According to LDA, MnCl2 [C2/m] (+2.4% biaxial strain in the (001) plane, other dimensions held) has a magnetic moment of 0.00 μB per atom.

According to PBEsol, Ni3Pd [Fm-3m] (at 3 GPa) has a magnetic moment of 0.49 μB per atom. When Ni0.75Pd0.25 (alloy, Fm-3m) at ambient pressure is measured, the saturation moment per atom is 0.59 μB.